Calculated properties

tetragonal TiSiO<sub>4</sub> (I4<sub>1</sub>/amd) by PET-OMAD-S (machine-learned potential) → K<sub>0</sub> 228 GPa
rhombohedral CdAt<sub>2</sub> (R-3m) by HSE06+D3 (remark: without LO-TO splitting) → ω<sub>max</sub>(Γ) 121 1/cm
orthorhombic LaScSe<sub>2</sub>O<sub>2</sub> (Aea2) by HISS → highest Γ-point phonon frequency of the simulation cell 578.2 1/cm
monoclinic Cs<sub>2</sub>KRbPt<sub>2</sub>C<sub>4</sub> (Cm), (010) biaxial strain, ε = -1% by SCAN0 → theoretical minimum vertical band gap 2.549 eV
cubic Si (Ia-3), (111) biaxial strain, ε = -1% by vdW-DF2 → cell volume per atom 20.0 A^3/atom [measured: unstrained Si (Ia-3): volume = 18.26 Å³/atom (diffraction)]
monoclinic Li<sub>2</sub>YScSeS<sub>3</sub> (Pm) by r2SCAN → cell volume per atom 19.9 A^3/atom
SiSeS (I212121) by PBEsol → lattice thermal conductivity at 300 K, averaged over x, y and z 5.627 W/(m K), lattice thermal conductivity (κ<sub>xx</sub> + κ<sub>yy</sub> + κ<sub>zz</sub>)/3 at 300 K with one isotope per element 5.802 W/(m K)
Mo2InGaO8 (Imm2) by HSE12 (remark: doubtful) → theoretical band gap 1.34 eV
rhombohedral CsK<sub>2</sub>BiF<sub>6</sub> (R3) by r2SCAN → cell volume per atom 21.7 A^3/atom
NiSn4 (I4/mmm), +1.2% biaxial strain in the (001) plane by optB88-vdW → DOS within ~0.2 eV of E<sub>F</sub> 0.525 states/eV per atom, total energy per atom referenced to zero strain 2.595 meV/atom, mean in-plane stress σ<sub>∥</sub> (positive = tensile) 1.455 GPa
Ca5Mg (P4/mmm) by PET-OMat-S (machine-learned potential) (remark: without LO-TO splitting) → ω<sub>max</sub>(Γ) 187 1/cm
hexagonal MnAu<sub>5</sub> (P-62m), under 9 GPa pressure by r2SCAN → change in cell volume -5.342 %